First-principles data

PET-OMAD-S (machine-learned potential) run on 6H-silicon carbide (P63mc, no. 186), initially P63mc, polymorph 1 finished: energy of formation = -0.27 eV per atom [experimental value: formation enthalpy -65.2 kJ/mol (6H, 298 K)]
DFT-r2SCAN run on L12 ScPd3 finished: volume = 15.8 Å³ per atom [experimental value: volume 15.79 Å³/atom (diffraction)]
SevenNet-0 (machine-learned potential) run on tetragonal CSi7 (P-4m2, no. 115) finished: volume = 17.2 Å³ per atom
DFT-r2SCAN run on cubic Ga4C (Pm-3m, no. 221) finished: volume = 16.0 Å³ per atom
DFT-PBEsol run on orthorhombic TiVO4 (Pmn21, no. 31), [001]–[100] shear strain: +4.5% finished: largest spin moment on one atom = 0.627 μB, energy relative to the unstrained cell = 5.001 meV/atom, shear stress = 2.212 GPa
PBE+U run on monoclinic manganese metasilicate (MnSiO3) (C2/c, no. 15) finished: net moment = 0.00 μB per atom
DFT-PBE run on monoclinic Hf2Ta3C5 (C2/m, no. 12) finished: density of states within about 0.2 eV of the Fermi level = 0.269 states/eV per atom
PET-OMat-S (machine-learned potential) run on orthorhombic IrCo2Ni (Pmm2, no. 25) finished: shear modulus (Hill average) = 100.8 GPa, Young's modulus (Hill average) = 258.4 GPa, Poisson's ratio (Hill average) = 0.282, longitudinal speed of sound in a polycrystal = 5.084 km/s, transverse speed of sound in a polycrystal = 2.802 km/s, elastic Debye temperature = 406.9 K